DFT results

DFT (r2SCAN) predicts that CuSc3O6 (R-3) has a density of 4.32 g/cm³, an energy above competing phases of 40 meV/atom and a cohesive energy of 6.31 eV/atom.
r2SCAN+rVV10 gives AgSbTe3 (R-3m) a density of 7.04 g/cm³, a cohesive energy of 2.76 eV/atom and a states at Fermi level of 0.412 per eV per atom.
r2SCAN+rVV10 gives TiPt2SiS6 (Pm) an energy of formation of -0.84 eV per atom.
DFT (r2SCAN) predicts that PbPdNd2 (Pnma) (remark: 4f moments left out; the magnetic order is undecided) has a largest atomic moment of 0.18 μB, a magnetisation of 0.00 T, a size of the spin polarisation at Fermi level of 0.00 % and a lead of parallel spins over the best other order of -4 meV per magnetic atom.
r2SCAN+rVV10 predicts that t-HfO2 has a net moment of 0.00 μB per atom.
r2SCAN+rVV10 predicts that WBi2O6 (Fmm2) has a volume of 13.6 Å³ per atom. When WBi2O6 (Pca21) is measured, the volume is 13.53 Å³/atom (296 K, diffraction).
r2SCAN+U gives PdNiF4 (P21/c) an energy of formation of -1.85 eV per atom.
r2SCAN+U gives NiZnCuO3 (Cm) (remark: the magnetic order is undecided) a largest atomic moment of 1.65 μB, a magnetisation of 0.20 T and a lead of parallel spins over the best other order of -56 meV per magnetic atom.
DFT (r2SCAN) predicts that Ta2ZnO5 (Cmmm) has a volume of 13.9 Å³ per atom.
hybrid DFT (HSE06) gives BaTe (Immm) a calculated least direct gap of 1.91 eV.
DFT (r2SCAN) gives Mg2InRuO6 (R3) a net moment of 0.00 μB per atom.
hybrid DFT (HSE06) predicts that Cu2LaCaO4 (Pmma) has a calculated least direct gap of 2.70 eV, a density of 5.20 g/cm³ and an energy above competing phases of 131 meV/atom.